Simulation summary

[HSE03] ZrSn2Se6 (C2/m, #12), isolated sheet, 2 layers: computed smallest direct gap = 1.227 eV
[PBE] Ag2CuAl2 (Immm, #71) (remark: without LO-TO splitting): highest zone-center phonon = 269 cm⁻¹
[r2SCAN] Ag12Sn3Sb (Pmm2), neutral Sn vacancy (site 1 of 3), 32-atom cell: density of states within about 0.4 eV of the Fermi level = 0.274 states/eV per atom
[PET-OMat-S (machine-learned potential)] Ta2GaC MAX phase (P63/mmc), (10-10) surface, 8.0 Å film: surface energy = 2.7 J/m²
[r2SCAN] ordered Sn0.5Ge0.5S0.5Se0.5(11-20) slab (R3m, #160), 6.0 Å film: ionization energy = 5.1 eV
[PBEsol] TiSiC2 (P3m1, #156), neutral native Ti interstitial (Ti_{i}), 36-atom cell: largest shift of a host atom = 0.536 Å
[r2SCAN] ordered In0.25Ga0.25Al0.5N (P-42m, #111), Zn-on-Ga substitution (ZnGa), under +1% of biaxial strain in the (001) plane, 1 in 4: computed widest gap near the Fermi level = 2.200 eV, computed gap between filled and empty levels = 0.000 eV
[PET-OMat-S (machine-learned potential)] NbV2MoO6 (R3, #146) (remark: doubtful: it relaxed to a cell whose proportions differ from the given one's by over 8%): shear modulus (Hill average) = 73.21 GPa, Young's modulus (Hill average) = 190.0 GPa, elastic constant C11 = 236.0 GPa, elastic constant C12 = 101.0 GPa, elastic constant C13 = 127.8 GPa, elastic constant C33 = 223.8 GPa
[PBE] Hf2NbTi2C5 (Imm2, #44) (remark: doubtful: it includes the strain energy of another functional's geometry): formation energy = -0.9 eV per atom
[SevenNet-l3i5 (machine-learned potential)] RuPdSi4 (R-3m), neutral Pd vacancy, 24-atom cell, from the pure elements: formation energy = 1.7 eV
[rSCAN] Fe2PtCo(110) slab (Pmmm, #47), 8.5 Å film (remark: doubtful: it includes the strain energy of another functional's geometry): surface energy = 1.7 J/m²
[LDA] ordered Al0.5Ga0.5Te0.5Se0.25S0.25, isolated sheet (remark: doubtful: it includes the strain energy of another functional's geometry): formation energy = -0.5 eV per atom
[r2SCAN+D3(BJ)-ATM] trirutile-type Li2TiF6(001) slab, 4.5 Å film: surface energy = 0.4 J/m²
[LDA] GaP (P3m1, #156), under +0.75% of biaxial strain in the (0001) plane: computed widest gap near the Fermi level = 0.970 eV, computed gap between filled and empty levels = 0.970 eV; vs observed: unstrained GaP (F-43m): band gap = 2.26 eV (300 K)
[PBEsol] VO2(R) (remark: doubtful): density of states within about 0.2 eV of the Fermi level = 0.808 states/eV per atom
[PBE] BiAs, (100)-cut slab, about 11 Å thick, with P for the outermost As: density of states within about 0.2 eV of the Fermi level = 0.169 states/eV per atom